Simulation summary

Calculations on Pt$_{3}$ZrSe$_{8}$ (P2/m) (under an applied pressure of 2 GPa) with r²SCAN+rVV10 yield a computed band-gap energy of 0.00 eV.

Calculations on Zn3S2Se (Cc) with HSE06@PBE yield a computed band-gap energy of 3.15 eV.

Calculations on a sheet of Hf3S5Te (+3% biaxial strain in its plane) with HSE06@PBE yield a computed band-gap energy of 2.14 eV.

With WC, we obtain for wurtzite LiF (P6$_{3}$mc) (biaxial ε$_{∥}$ = +1%, (0001) plane) a computed band-gap energy of 7.49 eV. As measured, unstrained LiF (Fm-3m) has a band gap of 13.7 eV (single crystal, optical absorption).

With HSE06, we obtain for Mo$_{3}$WO$_{12}$ (Pm) a computed band-gap energy of 2.62 eV.

With PBEsol, we obtain for a 2D sheet of ReWNbS$_{6}$ a computed band-gap energy of 1.42 eV.

Calculations on BaPbTiSnO6 (F-43m) (+1.2% uniaxial strain along [001]) with HSEsol yield a computed band-gap energy of 4.19 eV.

Calculations on SrBaNBr (R3m) (+2.4% uniaxial deformation along [0001]) with HSE06@PBE yield a computed band-gap energy of 2.67 eV.

Calculations on BaSrBiCl (P4/mmm) with PBEsol yield a computed band-gap energy of 0.00 eV.

Calculations on HfZrO4 (P-4m2) (-0.8% biaxial strain in the (110) plane) with GW (G0W0@PBE) yield a computed band-gap energy of 5.88 eV.

With LDA, we obtain for MgLa2Ge2 (P4/mbm) (-3% uniaxial strain along [110], other dimensions held) a computed band-gap energy of 0.00 eV.

Calculations on Li$_{2}$O (Fm-3m) (under an applied pressure of 16 GPa) with HSE06@PBE yield a computed band-gap energy of 6.97 eV. Measurements on Li2O (Fm-3m) at ambient pressure find a band gap of 8.0 eV.

With PBE, we obtain for BiPb (Pm-3m) a computed band-gap energy of 0.00 eV.

Calculations on AlGa$_{2}$Bi$_{2}$N$_{5}$ (I-4m2) with PBE yield a computed band-gap energy of 0.00 eV.

Calculations on 2H-GaCuO$_{2}$ (P6$_{3}$/mmc) with GW (G0W0@PBEsol) yield a computed band-gap energy of 2.15 eV. In the lab, GaCuO2 (delafossite) shows an optical gap of 3.6 eV (direct absorption edge).

With HSE06@PBE, we obtain for a 2D sheet of ZrHfS$_{4}$ (uniaxial ε = +3.6% along the shortest lattice translation) a computed band-gap energy of 2.23 eV.

With PBEsol, we obtain for zinc-blende SiGe a computed band-gap energy of 0.46 eV. Measurements on Si0.5Ge0.5 (alloy, amorphous) find an optical gap of 1.45 eV (film, hydrogenated a-Si,Ge:H, about 50 at.% Ge, glow discharge, Tauc plot).

With PBE, we obtain for NiFeGe$_{2}$ (Pmc2$_{1}$) (biaxial ε$_{∥}$ = -1.5%, (001) plane) a computed band-gap energy of 0.00 eV.

With LDA, we obtain for B$_{6}$N$_{5}$As (Cm) a computed band-gap energy of 0.00 eV.

Calculations on Sc$_{2}$O$_{3}$ (R3m) with GW (G0W0@PBE) yield a computed band-gap energy of 4.88 eV. As measured, Sc2O3 (Ia-3) has a band gap of 5.7 eV.

With HSE03, we obtain for strontiofluorite (SrF$_{2}$) a computed band-gap energy of 8.82 eV.

Calculations on HfSi3O8 (C2) with HSE06@PBE yield a computed band-gap energy of 6.89 eV.

Calculations on AlGa$_{2}$B$_{3}$N$_{6}$ (R3) (under an applied pressure of 6 GPa) with HSE06@PBE yield a computed band-gap energy of 2.57 eV.

Calculations on Pb$_{3}$Cd$_{2}$Se$_{2}$Te$_{3}$ (Cm) with PBE yield a computed band-gap energy of 1.09 eV.

With PBE, we obtain for ZrMg$_{2}$O$_{4}$ (Imma) a computed band-gap energy of 3.98 eV.

Calculations on TaVC2 (P3m1) with r²SCAN yield a computed band-gap energy of 0.00 eV.

Calculations on Zr$_{2}$N$_{2}$ClBr (Pmm2) with PBEsol0 yield a computed band-gap energy of 3.53 eV.

With WC, we obtain for L11 CuNi (R-3m) (biaxial ε$_{∥}$ = +1%, (0001) plane) a computed band-gap energy of 0.00 eV.

Calculations on a 2D sheet of VHfS$_{4}$ (uniaxial strain of +1.6% in the sheet plane, transverse to the shortest primitive vector) with LDA yield a computed band-gap energy of 0.00 eV.

With LDA+SOC, we obtain for In$_{2}$SbF (P-6m2) a computed band-gap energy of 0.00 eV.

With r²SCAN, we obtain for Nb2C (R-3m) a computed band-gap energy of 0.00 eV. When NbC0.5 (alloy, orthorhombic) is measured, the band gap is 0 eV (a metal, no gap).

With HSE06@PBE, we obtain for WMoO6 (P21) a computed band-gap energy of 3.03 eV.